## AlGa3P2As2 (Cmm2, No. 35)
HSE06 hybrid DFT results
computed maximum bandgap in the neighbourhood of the Fermi energy: 1.918 eV
computed HOMO-LUMO energy gap ΔEHL: 1.918 eV

## Ga5In3As8 (P1, No. 1), neutral vacant In site (site 3 of 3), 32-atom cell
HSE06 hybrid DFT results
computed maximum bandgap in the neighbourhood of the Fermi energy: 0.606 eV
computed HOMO-LUMO energy gap ΔEHL: 0.000 eV

## TiCaO3 (Imma, No. 74)
HSE06 hybrid DFT results
computed maximum bandgap in the neighbourhood of the Fermi energy: 3.737 eV
computed HOMO-LUMO energy gap ΔEHL: 3.737 eV
lab value: TiCaO3 (orthorhombic, Pnma): band gap = 3.6 eV

## 2H delafossite AlAgO2, substitutional vanadium impurity at the Al site, 1 in 8
DD-RSH-CAM results
remark: doubtful
computed maximum bandgap in the neighbourhood of the Fermi energy: 3.215 eV
lab value: undoped AlAgO2 (orthorhombic β, Pna21): band gap = 2.95 eV

## Ba2SrCaSe4 (P2/m), neutral Se vacancy (next to 3 Ba, 1 Ca and 2 Sr), 32-atom cell
HSE06 hybrid DFT results
remark: doubtful: the moment doesn't fit the electron count, so bands are partly filled on this k-mesh
computed maximum bandgap in the neighbourhood of the Fermi energy: 1.871 eV
computed HOMO-LUMO energy gap ΔEHL: 0.000 eV
total magnetization of the cell: 1 μB
largest local magnetic moment (spin contribution): 0.014 μB

## Ag2SrTe2 (I4/mmm, No. 139), neutral antisite Ag on the Sr sublattice, 25-atom cell
r²SCAN+D3(BJ) results
computed maximum bandgap in the neighbourhood of the Fermi energy: 0.403 eV
computed HOMO-LUMO energy gap ΔEHL: 0.000 eV

## SnCd2O4 (Pbam, No. 55), substitutional Se impurity at the O site (5-fold site), 1 in 16
evGW@r²SCAN results
computed maximum bandgap in the neighbourhood of the Fermi energy: 1.151 eV
computed HOMO-LUMO energy gap ΔEHL: 1.151 eV

## cation-ordered wurtzite WZn3N4
N12-SX results
computed maximum bandgap in the neighbourhood of the Fermi energy: 3.987 eV
computed HOMO-LUMO energy gap ΔEHL: 3.987 eV
lab value: band gap = 4.0 eV (powder, diffuse reflectance)

## CdAs2 (I4122, No. 98)
HSE06 hybrid DFT results
computed maximum bandgap in the neighbourhood of the Fermi energy: 0.988 eV
computed HOMO-LUMO energy gap ΔEHL: 0.988 eV
lab value: band gap = 1.0 eV (approximate value, crystalline)

## Zn2SnCs2Te4 (P-1, No. 2)
r²SCAN-L results
computed maximum bandgap in the neighbourhood of the Fermi energy: 0.546 eV
computed HOMO-LUMO energy gap ΔEHL: 0.546 eV

## HfSrO3 (Cmcm, No. 63), substitutional Gd impurity at the Sr site (4-fold site), 1 in 8
r2SCAN meta-GGA results
computed maximum bandgap in the neighbourhood of the Fermi energy: 4.583 eV
computed HOMO-LUMO energy gap ΔEHL: 0.000 eV
lab value: undoped HfSrO3 (cubic perovskite, Pm-3m): band gap = 6.1 eV

## InGa3Al2Sb6 (C2), neutral Ga-on-Al antisite (site 2 of 2), 36-atom cell
HSE06 hybrid DFT results
computed maximum bandgap in the neighbourhood of the Fermi energy: 0.950 eV
computed HOMO-LUMO energy gap ΔEHL: 0.950 eV

## PtN2 (Pa-3), Ir substituting for Pt, 1 in 8
DFT (PBEsol) results
computed maximum bandgap in the neighbourhood of the Fermi energy: 1.156 eV
computed HOMO-LUMO energy gap ΔEHL: 0.000 eV

## alpha-Ga2O3 (R-3c), Hf substituting for Ga, 25% Hf
DD-RSH-CAM results
remark: doubtful: a hybrid seldom loses a moment, so this one has probably kept a false state from its start
computed maximum bandgap in the neighbourhood of the Fermi energy: 3.826 eV
computed HOMO-LUMO energy gap ΔEHL: 0.000 eV
total magnetization of the cell: 0.111 μB
largest local magnetic moment (spin contribution): 0.044 μB
lab value: undoped Ga2O3 (α, corundum, R-3c): band gap = 5.1 eV

## Al4SrO7 (C2/c, No. 15), substitutional Cu impurity at the Al site (site 2 of 2), 1 in 16
DD-RSH-CAM results
remark: doubtful
computed maximum bandgap in the neighbourhood of the Fermi energy: 5.652 eV
lab value: Al4SrO7 (C2/c): optical gap = 5.11 eV (powder, doped with 15% Dy3+, combustion synthesis, UV absorption)

## TaLaBa2O6 (R-3, No. 148)
rev-vdW-DF2 results
computed maximum bandgap in the neighbourhood of the Fermi energy: 3.742 eV
computed HOMO-LUMO energy gap ΔEHL: 3.742 eV

## BaH5O3Br (P4/nmm), F substituting for O (1-fold site), 1 in 12
PBEsol+D3 results
computed maximum bandgap in the neighbourhood of the Fermi energy: 4.479 eV
computed HOMO-LUMO energy gap ΔEHL: 0.000 eV

## zircon-type VScO4 (I41/amd, No. 141), substitutional Pb impurity at the Sc site, 25% Pb
DSH results
computed maximum bandgap in the neighbourhood of the Fermi energy: 1.845 eV
computed HOMO-LUMO energy gap ΔEHL: 1.249 eV
total magnetization of the cell: 1 μB
largest local magnetic moment (spin contribution): 0.268 μB
lab value: undoped VScO4 (I41/amd): optical gap = 3.49 eV (77 K, lowest band of the luminescence excitation spectrum)

## MgBi2O4 (C2/m)
r2SCAN meta-GGA results
computed maximum bandgap in the neighbourhood of the Fermi energy: 2.572 eV
computed HOMO-LUMO energy gap ΔEHL: 2.572 eV

## Bi2MoO6 (P42/mnm), Sn substituting for Bi, 25% Sn
HSE06 hybrid DFT results
remark: doubtful: the k-mesh, or the interpolation on it, may be too coarse
computed maximum bandgap in the neighbourhood of the Fermi energy: 1.116 eV
total magnetization of the cell: 0.500 μB
largest local magnetic moment (spin contribution): 0.242 μB
lab value: undoped Bi2MoO6 (Pca21): optical gap = 2.66 eV (powder, diffuse reflectance Tauc plot)

## SnHf2S3Se3 (P3m1, No. 156)
optB88-vdW results
computed maximum bandgap in the neighbourhood of the Fermi energy: 0.242 eV
computed HOMO-LUMO energy gap ΔEHL: 0.242 eV

## ZnGePAs (I212121, No. 24), substitutional Sn impurity at the Ge site, 1 in 8
LC-ωPBE results
computed maximum bandgap in the neighbourhood of the Fermi energy: 5.912 eV
computed HOMO-LUMO energy gap ΔEHL: 5.912 eV

## TiSrP2O8 (C2/c, No. 15), substitutional Ge impurity at the P site, 1 in 8
HSE06 hybrid DFT results
computed maximum bandgap in the neighbourhood of the Fermi energy: 2.386 eV
computed HOMO-LUMO energy gap ΔEHL: 2.151 eV
total magnetization of the cell: 1 μB
largest local magnetic moment (spin contribution): 0.782 μB
lab value: undoped TiSrP2O8 (phase not stated): optical gap = 3.6 eV (UV absorption edge, UV-Vis absorption)

## TiZr2S6, neutral vacant S site (next to 2 Ti and 1 Zr) in a sheet, 27-atom cell
HISS results
remark: doubtful
computed maximum bandgap in the neighbourhood of the Fermi energy: 1.216 eV
computed HOMO-LUMO energy gap ΔEHL: 1.216 eV

## B8 BaO, substitutional Gd impurity at the Ba site, 1 in 18
HSE06 hybrid DFT results
computed maximum bandgap in the neighbourhood of the Fermi energy: 3.734 eV
computed HOMO-LUMO energy gap ΔEHL: 0.000 eV
lab value: undoped BaO (Fm-3m): band gap = 4.2 eV (single crystal)

## sillimanite (Al2SiO5), substitutional As impurity at the Al site (6-fold site), 1 in 8
HISS results
computed maximum bandgap in the neighbourhood of the Fermi energy: 5.227 eV
computed HOMO-LUMO energy gap ΔEHL: 5.227 eV
lab value: undoped Al2SiO5 (Pnma): band gap = 9.1 eV (single crystal, XPS valence edge plus core-level electron energy loss onset)

## GaIn4ScN6 (Cm, No. 8), substitutional O impurity at the N site (site 5 of 6), 1 in 18
HSE06 hybrid DFT results
computed maximum bandgap in the neighbourhood of the Fermi energy: 1.316 eV
computed HOMO-LUMO energy gap ΔEHL: 0.000 eV

## Ca2AlGeP (P21/m)
r²SCAN+SOC results
computed maximum bandgap in the neighbourhood of the Fermi energy: 0.254 eV
computed HOMO-LUMO energy gap ΔEHL: 0.254 eV

## Fe2BaP2O8 (R-3, No. 148), substitutional Sb impurity at the P site, 1 in 8
r2SCAN meta-GGA results
computed maximum bandgap in the neighbourhood of the Fermi energy: 0.970 eV
computed HOMO-LUMO energy gap ΔEHL: 0.315 eV
lab value: undoped Fe2BaP2O8 (R-3): optical gap = 1.5 eV (optical spectroscopy)

## Cd10SSe5Te4 (P1), As substituting for Te (site 1 of 4), 1 in 8
r²SCAN0 results
remark: doubtful: a missing or small moment may come from starting with too little spin, or none
computed maximum bandgap in the neighbourhood of the Fermi energy: 1.013 eV
total magnetization of the cell: 0.000 μB
largest local magnetic moment (spin contribution): 0.000 μB

## NbTeBr3 (P2/c, No. 13), neutral antisite Nb on the Te sublattice, 40-atom cell
HSE06+D3(BJ) results
remark: doubtful
computed maximum bandgap in the neighbourhood of the Fermi energy: 0.944 eV
computed HOMO-LUMO energy gap ΔEHL: 0.944 eV

## BiCu2LaO2Se2 (P4mm, No. 99), substitutional Sb impurity at the Bi site, 1 in 4
HSE06 hybrid DFT results
computed maximum bandgap in the neighbourhood of the Fermi energy: 1.008 eV
computed HOMO-LUMO energy gap ΔEHL: 1.008 eV